{"compound": "SnSSe", "space_group": "C2", "system": "C2 order", "method": "MS2", "computed band gap [eV]": 1.92, "lab value": "SnSSe (alloy, P-3m1): band gap = 1.59 eV (nanostructure, diffuse reflectance)"}
{"compound": "Be₃ZnS₂Te₂", "space_group": "R3m", "method": "DFT-PBE", "elastic constant C33 [GPa]": 140.2, "elastic constant C44 [GPa]": 36.83}
{"compound": "ScGaO₃", "space_group": "R3c", "system": "-2% biaxial strain in the (0001) plane", "method": "DFT-PBEsol", "computed smallest direct gap [eV]": 3.867}
{"compound": "SnGe₅N₈", "space_group": "Pm", "method": "DFT-r2SCAN", "volume [Å³/atom]": 13.0}
{"compound": "NiAl₃", "space_group": "I4/mmm", "method": "DFT-PBE", "volume [Å³/atom]": 14.3}
{"compound": "Ag3Cu2In", "space_group": "P-6m2", "system": "-1.5% biaxial strain in the (0001) plane", "method": "PW91", "computed band gap [eV]": 0.00}
{"compound": "CoSb₆S₂", "space_group": "P6̄2m", "method": "DFT-r2SCAN", "energy of formation [eV/atom]": 0.34}
{"compound": "Ba₂AlTaO₆", "space_group": "Fm3̄m", "method": "r2SCAN+rVV10", "mean electron mass [m_e]": 0.91}
{"compound": "AuZn₂Ga₂", "space_group": "Ccc2", "method": "DFT-PBE", "volume [Å³/atom]": 18.1}
{"compound": "SnReS₄", "space_group": "P6̄m2", "method": "optB88-vdW", "lowest optical phonon at the zone centre (negative if imaginary) [cm⁻¹]": 19.39}
{"compound": "SrZn₅", "space_group": "P6/mmm", "method": "PW91", "computed band gap [eV]": 0.00}
{"compound": "ScPdSn", "space_group": "F4̄3m", "system": "on the lattice of ThPdSn", "method": "DFT-r2SCAN", "remark": "without LO-TO splitting", "top optical phonon [cm-1]": 137}